{"compound": "CuHfSc", "system": "slab cut parallel to the (100) plane, roughly 8 Å in thickness, outermost Cu sites occupied by Ni", "method": "MGGAC", "density of states within about 0.2 eV of the Fermi level [states/eV per atom]": 0.768, "spin polarisation near the Fermi level [%]": 12.18, "largest spin moment on one atom [μB]": 0.355}
{"compound": "InLa₃Mg₂(110) surface", "space_group": "P4/mmm, tetragonal", "system": "8.3 Å thick film", "method": "r2SCAN+rVV10", "work function [eV]": 3.35}
{"compound": "CuNi2In", "space_group": "Cmcm", "method": "TPSS", "density of states within about 0.4 eV of the Fermi level [states/eV per atom]": 0.561}
{"compound": "Rb₃CsOBr₂", "space_group": "Immm, orthorhombic", "method": "HSE06 hybrid DFT", "remark": "doubtful: the cell and its end members may not have kept one structure", "energy of mixing from Rb4OBr2 and Cs4OBr2 in the I4/mmm structure [meV/atom]": 19.35}
{"compound": "MgTl2SiSe4", "space_group": "I-42m", "method": "AM05", "shear modulus (Hill average) [GPa]": 11.44, "Young's modulus (Hill average) [GPa]": 30.03, "elastic constant C11 [GPa]": 40.97, "elastic constant C12 [GPa]": 16.71, "elastic constant C13 [GPa]": 14.29}
{"compound": "Cu₂AsSe₂S(010) surface", "space_group": "Cmc2₁, orthorhombic", "system": "11.0 Å thick film", "method": "r2SCAN meta-GGA", "mean distance to the nearest neighbour [Å]": 2.268, "distance between the film's outermost nuclei [Å]": 9.023, "shortest distance between two atoms [Å]": 2.197}
{"compound": "AgLi₂AsS₄(100) surface", "space_group": "I-42m, tetragonal", "system": "11.1 Å thick film", "method": "HSE06 hybrid DFT", "ionization energy [eV]": 6.67}
{"compound": "CuRb₂Cs₃Sb₂(10-10) surface", "space_group": "R-3m, rhombohedral", "system": "9.0 Å thick film", "method": "HSE06 hybrid DFT", "remark": "doubtful: the cells may differ in a second way, such as a distortion that only some of them made, so their differences needn't come from the stated change", "surface energy [J/m2]": 0.28}
{"compound": "C15 ZrMo2", "space_group": "Fd-3m", "system": "V substituting for Zr, 1 in 8", "method": "DFT-LDA", "remark": "doubtful: it includes the strain energy of another functional's geometry", "substitution energy [eV]": 1.71}
{"compound": "TaLaO₄", "space_group": "Cmc2₁, orthorhombic", "system": "Br(O) defect (site 3 of 4), on 1 of 16 sublattice sites", "method": "DFT (PBEsol)", "substitution energy [eV]": 5.20}
{"compound": "Ti₃Ta₅C₈", "space_group": "C222, orthorhombic", "system": "V(Ti)⁰ defect (site 2 of 2), 32-atom host supercell", "method": "HSE06 hybrid DFT", "density of states within about 0.4 eV of the Fermi level [states/eV per atom]": 0.192}
{"compound": "Sc₃P₂(010) surface", "space_group": "Pnma, orthorhombic", "system": "7.5 Å thick film", "method": "WC", "work function [eV]": 2.90}
{"compound": "Al₂Ti₂Hf(100) surface", "space_group": "P4/mbm, tetragonal", "system": "7.4 Å thick film", "method": "HSE06 hybrid DFT", "density of states within about 0.2 eV of the Fermi level [states/eV per atom]": 0.648}
{"compound": "BaSbSe2F", "space_group": "P21/c", "system": "sheet, 1 layer", "method": "HSE12+SOC", "electron affinity [eV]": 3.93}
{"compound": "BiSn₂Sb₃Te₈", "space_group": "R3m, rhombohedral", "system": "Si(Sb) defect (site 1 of 3), 16.7% Si substitution", "method": "r2SCAN+rVV10", "lattice constant a [Å]": 4.305, "lattice constant c [Å]": 84.06, "mean distance from the doped site to its 6 nearest neighbours [Å]": 2.970, "change in volume per atom [%]": -2.376}
{"compound": "antiperovskite SnCo₃C", "method": "r2SCAN meta-GGA", "lattice constant a [Å]": 3.825, "experiment": "a = 3.812 Å (298 K, powder X-ray diffraction)"}
{"compound": "Sn₂Se₃(001) surface", "space_group": "Pnma, orthorhombic", "system": "21.4 Å thick film", "method": "DFT (PBEsol)", "surface energy [J/m2]": 0.12}
{"compound": "Bi2Te3-type In₂Te₃", "method": "rVV10", "density of states within about 0.4 eV of the Fermi level [states/eV per atom]": 0.404}
{"compound": "Mo₈W(100) surface", "space_group": "I4/mmm, tetragonal", "system": "9.4 Å thick film", "method": "HSE06 hybrid DFT", "density of states within about 0.2 eV of the Fermi level [states/eV per atom]": 0.686}
{"compound": "GaGe₂Sb", "space_group": "I-42d, tetragonal", "system": "Sb(Ga)⁰ defect, 32-atom host supercell", "method": "r2SCAN meta-GGA", "mean outward shift of the defect site's first shell of neighbours [Å]": 0.205, "largest shift of a host atom [Å]": 0.205}
{"compound": "HfGeSe(100) surface", "space_group": "P4/nmm, tetragonal", "system": "7.4 Å thick film", "method": "r2SCAN+D3(BJ)-ATM", "ionization energy [eV]": 4.63}
{"compound": "Zr₂Hf₄C₃O₂", "space_group": "C2, monoclinic", "method": "r2SCAN meta-GGA", "bulk modulus [GPa]": 202}
{"compound": "Ca4AuGa3", "space_group": "Pmm2", "system": "Pt substituting for Au, 1 in 4", "method": "DFT (PBEsol)", "density of states within about 0.4 eV of the Fermi level [states/eV per atom]": 0.655}
{"compound": "AlZnZr₂(010) surface", "space_group": "Amm2, orthorhombic", "system": "6.7 Å thick film", "method": "HSE06 hybrid DFT", "density of states within about 0.2 eV of the Fermi level [states/eV per atom]": 0.608}